First-principles data

crystal & symmetry & system & theory & remark & result & expt. \\
\hline
wurtzite BN & - & - & r2SCAN0 & - & calculated band gap 7.62 eV & BN (hexagonal, P63/mmc): band gap = 6.4 eV (approximate) \\
K2PdC2 & P-3m1 & - & LDA & without LO-TO splitting & highest zone-center phonon 1861 cm⁻¹ & highest zone-centre phonon = 1850 cm⁻¹ (powder, Raman) \\
orthorhombic Ba1 Si6 & Cmcm, no. 63 & - & LDA & - & lattice constant a 4.453 Å; lattice constant b 10.29 Å; lattice constant c 11.82 Å; density 3.752 g/cm³; mean distance to the nearest neighbour 2.498 Å & a = 4.479, b = 10.368, c = 11.963 Å (293 K, diffraction, on the paper's own axes) \\
rhombohedral ordered GaTe$_{0.5}$Se$_{0.5}$ & R3m, no. 160 & - & PBE+D3(BJ) & - & formation energy -0.41 eV per atom & - \\
trigonal Ca1 Mg2 Sb2 & P$\bar{3}$m1, no. 164 & under biaxial strain of +2.4% in the (10$\bar{1}$0) plane & PBE & - & calculated smallest direct gap 1.421 eV & - \\
orthorhombic K4 P3 & Cmcm, no. 63 & at the lattice parameters of K$_4$As$_3$ & PBE & - & mean distance to the nearest neighbour 2.901 Å; mean distance from the P site to its first shell of neighbours 2.203 Å & - \\
YAlO3 & R32 & - & MACE-MPA-0 (machine-learned potential) & - & shear modulus (Hill average) 75.20 GPa; Young's modulus (Hill average) 197.1 GPa; elastic constant C11 305.6 GPa; elastic constant C12 140.6 GPa; elastic constant C13 114.1 GPa; elastic constant C33 234.0 GPa & - \\
hexagonal GeSb$_4$Te$_7$ & P$\bar{3}$m1, no. 164 & under biaxial strain of -1.6% in the (0001) plane & GLLB-SC & - & calculated smallest direct gap 0.481 eV & - \\
monoclinic Ga2 Te4 Zn1 & C2, no. 5 & - & PBE+D3 & - & volume 30.3 Å³ per atom & - \\
tetragonal Cr1 Mo1 N1 & P4/nmm, no. 129 & - & WC & - & calculated band gap 0.00 eV & - \\
monoclinic C2 N2 Ti3 V1 & Cm, no. 8 & under biaxial strain of -3.6% in the (001) plane & PW91 & - & density of states within about 0.2 eV of the Fermi level 0.417 states/eV per atom; energy relative to the unstrained cell 51.28 meV/atom; mean in-plane stress, positive in tension -24.95 GPa & - \\
SbGaNAs & Pm & - & PBEsol & - & density of states within about 0.4 eV of the Fermi level 0.221 states/eV per atom & - \\
C15 NaPt2 & Fd-3m & - & PBEsol & - & lattice constant a 7.478 Å; density 13.12 g/cm³; mean distance to the nearest neighbour 2.796 Å & a = 7.48 Å (C15 Cu2Mg type) \\
tetragonal Se2 Sn1 Zn1 & I4/mcm, no. 140 & - & PBE & - & lattice constant a 7.201 Å; lattice constant c 7.088 Å; density 6.182 g/cm³; mean distance to the nearest neighbour 2.913 Å & - \\
rhombohedral Te2 W1 & R3m, no. 160 & - & GW (G0W0@PBE) & - & calculated smallest direct gap 1.347 eV & - \\
tetragonal Cu1 O4 Sn2 Zn1 & P4mm, no. 99 & at p = 8 GPa & r2SCAN+rVV10 & - & volume 12.5 Å³ per atom & - \\